DFT results

formula	symmetry	case	functional	remark	result	observed
ordered Hf0.5Ti0.5S2	P2_1/m, #11	-	PBEsol+U	-	calculated E_gap 0.81 eV	-
AlB3N4	Pm	-	PBEsol	-	volume per atom 7.5 Å³ per atom	-
GaAl2P3	I-4m2, #119	-	GFN1-xTB (tight binding)	-	elastic constant C44 48.76 GPa	-
ordered RuGe0.25Si0.75	R3, #146	biaxial ε_∥ = -2%, (0001) plane	PBEsol	-	cell parameter a 6.524 Å; lattice parameter c 8.369 Å; mass per unit volume 9.063 g cm⁻³; average nearest-neighbour interatomic distance 2.379 Å; smallest first-neighbour distance of silicon 2.363 Å; longest Si bond length in the first coordination shell 2.997 Å	-
CaH2GeO4	I-42d, #122	-	r²SCAN	-	volume per atom 10.2 Å³ per atom	-
SnSSe	-	sheet, +1% biaxial strain in its plane	HSE06@PBE	doubtful	VBM depth below vacuum 6.89 eV	-
Co2AgAl3	Cm, #8	at a pressure of 1.5 GPa	SCAN	-	electronic DOS in a window of about ±0.2 eV centered on the Fermi energy 0.459 states/eV per atom	-
SmMn2Si2	I4/mmm, #139	-	LDA	-	total magnetic moment per atom 1.71 μB/atom	-
ordered Sc0.75In0.25N	Pm-3m, #221	-	r²SCAN0	-	calculated E_gap 2.38 eV	-
Ag3AsO3	R3c, #161	-	SevenNet-0 (machine-learned potential)	-	G_Hill 18.86 GPa; E_Hill 51.57 GPa; elastic constant C11 84.99 GPa; elastic constant C12 47.81 GPa; elastic constant C13 53.84 GPa; elastic constant C33 109.0 GPa	-
SrPbCuO3	Imm2, #44	at a pressure of 5 GPa	PBE+D3	-	volume per atom 14.5 Å³ per atom	-
ScPb2TaO6	P4/mmm, #123	-	MACE-MPA-0+D3(BJ) (machine-learned potential)	-	formation enthalpy -2.54 eV/atom	-
cubic LaAlO3	Pm-3m, #221	biaxial ε_∥ = -1%, (001) plane	revPBE+D3(BJ)	without LO-TO splitting	highest-frequency Γ mode without LO–TO splitting 716 cm^-1	-
MgSnO3	R32	-2.4% uniaxial strain along [11-20]	LDA	-	total energy per atom referenced to zero strain 4.529 meV atom⁻¹; σ (uniaxial, tension positive) -5.416 GPa	-
NiSb2F12	P-1, #2	-	HSE06	-	highest spin magnetic moment among all atomic sites 1.812 μ_B	-
W2V2Se3Te5	P3m1	spins ferromagnetic	LDA	-	electronic DOS in a window of about ±0.4 eV centered on the Fermi energy 0.444 states/eV per atom; near-E_F spin polarization -17.08 %; highest spin magnetic moment among all atomic sites 0.651 μ_B	-
Ga2PSb	P3m1	on the lattice of In2PSb	r²SCAN	-	electronic DOS in a window of about ±0.2 eV centered on the Fermi energy 0.078 states/eV per atom	-
ordered ZnGa1.5Al0.5O4	R-3m, #166	-	RPBE	-	calculated direct band gap 3.060 eV	-
HfMoS2Te2	P3m1, #156	biaxial ε_∥ = +0.8%, (0001) plane	rev-vdW-DF2	-	cell parameter a 3.520 Å; lattice parameter c 13.15 Å; mass per unit volume 6.986 g cm⁻³; average nearest-neighbour interatomic distance 2.601 Å; smallest first-neighbour distance of hafnium 2.500 Å; longest Hf bond length in the first coordination shell 2.500 Å	-
Zn2SSe	R3m	-1.2% uniaxial strain along [0001]	PBE0@PBE	-	calculated direct band gap 3.375 eV	-
Ru	-	at a pressure of 4 GPa	WC	-	electronic DOS in a window of about ±0.2 eV centered on the Fermi energy 0.769 states/eV per atom; average electron speed at the Fermi level 7.011 10⁵ m/s	-
HfCl4	P2/c, #13	-0.5% axial strain in the [001] direction	GLLB-SC	doubtful	directional harmonic mean hole mass ⟨1/m_h*⟩⁻¹ 1.784 m₀	-
L12 PdCu3	Pm-3m	-	r²SCAN+rVV10	-	volume per atom 12.3 Å³ per atom	volume 12.56 Å³/atom (diffraction)
ErP	Fm-3m, #225	-	TPSS	not the ground state	electronic DOS in a window of about ±0.2 eV centered on the Fermi energy 3.526 states/eV per atom; average electron speed at the Fermi level 0.588 10⁵ m/s; near-E_F spin polarization -95.10 %; highest spin magnetic moment among all atomic sites 2.666 μ_B	ordered moment 5.7 μB (for Er)
PbSi7	Pm, #6	-	HSE06	-	calculated E_gap 0.00 eV	-
ordered Hf0.25Ti0.75O2	C2/m, #12	uniaxial ε_[001] = +1.5%, ε_⊥ = 0	WC	-	directional harmonic mean hole mass ⟨1/m_h*⟩⁻¹ 3.219 m₀	-
rutile-type SiO2	-	at a pressure of 4 GPa	HSE06@PBE	-	calculated direct band gap 7.744 eV	SiO2 (P42/mnm) at ambient pressure: optical gap 8.75 eV (single crystal, 290 K, optical absorption threshold)
Ru2Rh	C2/c, #15	-	r²SCAN	-	electronic DOS in a window of about ±0.2 eV centered on the Fermi energy 0.893 states/eV per atom	-
ordered AgIn0.5Ga0.5Te2	Ama2, #40	-	PW91	-	formation enthalpy -0.20 eV/atom	-
ordered Sn0.5Ge0.5O	-	ultrathin sheet	r²SCAN	-	electron affinity 2.44 eV	-
ReNbTe4	P3m1, #156	-	LDA	-	total magnetic moment per atom 0.12 μB/atom	-
ordered W0.5Mo0.5S1.25Se0.75	P3m1, #156	-	r²SCAN+rVV10	-	calculated direct band gap 0.572 eV	-